Simulation summary

Crystal & Symmetry & System & Theory & Remark & Result & observed \\
\hline
RuWCN & I41md & - & r2SCAN+SOC & - & average volume per atom 10.7 Å³/atom & - \\
Li2AlRhO4 & P2/m, #10 & - & HSE06 hybrid DFT & - & cell length a 5.033 Å; lattice constant b 2.893 Å; unit cell dimension c 5.056 Å; D_calc 4.973 g/cm³; average nearest-neighbor distance ⟨d_NN⟩ 1.981 Å; β (conventional cell) 109.5 deg & - \\
Ba2ZnIn3 & Cm, #8 & - & DFT (PBEsol) & - & formation energy -0.45 eV per atom & - \\
DyMn2O6 & P-31m, #162 & - & SevenNet-0 (machine-learned potential) & not the ground state & average volume per atom 11.7 Å³/atom & - \\
MnS2 & R-3m & +3.6% biaxial strain in the (0001) plane, other dimensions held & HSE06 hybrid DFT & - & net spin moment 1.00 μB/atom & - \\
InGa5AlSb7 & R3m, #160 & - & PET-MAD-S 1.6 (machine-learned potential) & - & bulk modulus K 47 GPa & - \\
Cr3Mo2WB6 & C2, #5 & - & r2SCAN meta-GGA & - & mean distance between the chromium site and the 7 closest atoms 2.259 Å & - \\
GaN (gallium mononitride) & Cmc2_1, #36 & - & DFT (PBEsol) & - & elastic stiffness c44 91.77 GPa; ν (Hill average) 0.260; polycrystalline longitudinal sound velocity 7.369 km/s; polycrystalline shear wave velocity 4.200 km/s; θ_D^el 618.2 K & GaN (P63mc): Poisson's ratio = 0.183 (298 K), longitudinal speed of sound = 7.8 km/s (from the single-crystal elastic constants), transverse speed of sound = 4.44 km/s (from the single-crystal elastic constants); GaN (wurtzite, P63mc): Debye temperature = 600 K \\
CdHgZn4S2Te4 & C222, #21 & - & DFT-LDA & - & G_H 22.27 GPa; isotropic Young's modulus in the Voigt–Reuss–Hill (VRH) scheme 59.34 GPa; maximum phonon frequency at Γ (simulation cell) 264.3 cm⁻¹; ν (Hill average) 0.332; polycrystalline longitudinal sound velocity 3.816 km/s; polycrystalline shear wave velocity 1.912 km/s & - \\
CdAlSbS & R3m & - & HSE06 hybrid DFT & - & calculated lowest direct band-gap energy E_dir 1.044 eV & - \\
CoPt & Pmma, #51 & - & DFT (PBEsol) & without LO-TO splitting & highest-frequency Γ mode without LO–TO splitting 241 cm⁻¹ & - \\
TiCu2 & Cmcm, #63 & - & rev-vdW-DF2 & doubtful: it includes the strain energy of another functional's geometry & formation energy -0.11 eV per atom & - \\
double perovskite strontium aluminum tantalate & Fm-3m, #225 & -2.4% [001] uniaxial strain & DFT-LDA & - & average volume per atom 11.3 Å³/atom & - \\
InTi2Mo & P4/mmm, #123 & - & DFT (PBEsol) & - & formation energy -0.28 eV per atom & - \\
SrNi2Cu3 & P6/mmm, #191 & in the unit cell of SrNi2Zn3 & LAK & doubtful: the cells may be in different spin or electronic states, so their differences needn't come from the stated change & density of states N(E) averaged over approximately E_F ± 0.2 eV 0.720 states/eV per atom & - \\
Zr2NiAl & Pmm2 & - & PET-OMat-S (machine-learned potential) & - & bulk modulus K 104 GPa & - \\